HSE06@PBE run on Cd₂ZnSSe₂ in I-4m2, (100) surface plane, 6.3 Å thick layer finished: computed direct gap E_g,dir = 2.446 eV
GGA-PBEsol run on anatase TiO2 in I41/amd, (110) surface, 6.7 Å film finished: computed direct gap E_g,dir = 2.208 eV; vs observed: bulk TiO2 (anatase, I41/amd): smallest direct gap 3.98 eV (experiment quoted from earlier work)
RPBE run on LuN in Fm-3m, (001) surface plane, 11.9 Å thick layer (remark: doubtful: the gap is so narrow that the bands may be crossed or inverted) finished: computed direct gap E_g,dir = 0.074 eV; vs observed: bulk LuN (Fm-3m): smallest direct gap 1.55 eV (optical absorption edge)
HSE run on Y₂ScGaN₄ in R3m, (11-20) surface plane, 6.6 Å thick layer finished: computed direct gap E_g,dir = 2.046 eV